We ran DFT (r2SCAN) on Ba₅GeO₃ (C2/c) (ISPIN = 1) and found that its mean atomic volume is 29.2 Å³ per atom. We ran r²SCAN+rVV10 on K₄H₂Se (R-3m) and found that its mean atomic volume is 33.2 Å³ per atom. We ran r²SCAN+U+rVV10 on Na₂MnF₆ (P-31m) and found that its mean atomic volume is 12.0 Å³ per atom. We ran r²SCAN+U on Na₂NiF₄ (P2₁/c) and found that its mean atomic volume is 12.4 Å³ per atom. We ran DFT (r2SCAN) on Ca₂ReH₆ (Fm-3m) and found that its mean atomic volume is 10.9 Å³ per atom. We ran r²SCAN+U on B-V₂O₅ and found that its mean atomic volume is 10.2 Å³ per atom. In experiments on V2O5 (Pmmn), the volume is 12.80 Å³/atom (292 K, diffraction). We ran DFT (r2SCAN) on LaAuPb (P6₃mc) and found that its mean atomic volume is 27.3 Å³ per atom. We ran DFT-PBE on spinel MgIn₂O₄ (Fd-3m) and found that its mean atomic volume is 13.2 Å³ per atom. We ran DFT-PBEsol on Sm3BiN (Pm-3m) and found that its mean atomic volume is 23.4 Å³ per atom. We ran DFT (r2SCAN) on Bi3ThO4F5 (P21/m) and found that its mean atomic volume is 15.7 Å³ per atom. When CaPdH2 (P4/mmm) is calculated with r²SCANh, the mean atomic volume is 12.0 Å³ per atom. When KFeSb₂ (Pmma) is calculated with r²SCAN+rVV10, the mean atomic volume is 29.1 Å³ per atom. When Sr7V2O11 (I4/mmm) is calculated with r²SCAN+U, the mean atomic volume is 14.5 Å³ per atom. When Cs₂AgCl₄ (P4/mmm) is calculated with HSEsol, the mean atomic volume is 37.4 Å³ per atom. We ran DFT (r2SCAN) on Ra4Pa2O9 (P63/m) (no spin) and found that its mean atomic volume is 21.3 Å³ per atom. When NaSr₄N₂I₃ (R3m) is calculated with DFT (r2SCAN), the mean atomic volume is 27.9 Å³ per atom. When Ti₃Rh (P4/mmm) is calculated with DFT-PBE, the mean atomic volume is 15.9 Å³ per atom. When KTi2F7 (I4/mmm) is calculated with r²SCAN+U, the mean atomic volume is 12.7 Å³ per atom. When V₂H(PO₄) (I4₁/amd) is calculated with r²SCAN+rVV10, the mean atomic volume is 11.0 Å³ per atom. When Rb₃Co₂O₅ (Pm) is calculated with r²SCAN+U, the mean atomic volume is 19.3 Å³ per atom. We ran r²SCAN+U on TiOF (Pmn21) and found that its mean atomic volume is 11.7 Å³ per atom. When Cr3NbO8 (P2) is calculated with r²SCAN+U, the mean atomic volume is 10.1 Å³ per atom. We ran DFT (r2SCAN) on Mg₂VB₆ (P6/mmm) and found that its mean atomic volume is 8.8 Å³ per atom. We ran hybrid DFT (HSE06) on MnBrCl (Pmn21) and found that its mean atomic volume is 24.9 Å³ per atom. We ran DFT-PBE on EuPtSi (P2₁3) and found that its mean atomic volume is 22.2 Å³ per atom. We ran r²SCAN+U on AcNiO₂F (I4/mcm) and found that its mean atomic volume is 12.8 Å³ per atom. When Ru₆B₈P (Cm) is calculated with DFT (r2SCAN), the mean atomic volume is 9.9 Å³ per atom. We ran r²SCAN+rVV10 on Li₃BiHgS₄ (Cm) and found that its mean atomic volume is 20.6 Å³ per atom. We ran DFT-PBE on K₃Cr₄S₈ (R-3m) and found that its mean atomic volume is 20.7 Å³ per atom. When Li2GeWO6 (Pnn2) is calculated with DFT (r2SCAN), the mean atomic volume is 10.1 Å³ per atom. We ran r²SCAN+rVV10 on chalcopyrite CuAlSe₂ and found that its mean atomic volume is 21.4 Å³ per atom. When CuAlSe2 (I-42d) is measured, the volume is 21.54 Å³/atom (diffraction). We ran DFT (r2SCAN) on NaSbTe₂ (R-3m) and found that its mean atomic volume is 31.7 Å³ per atom.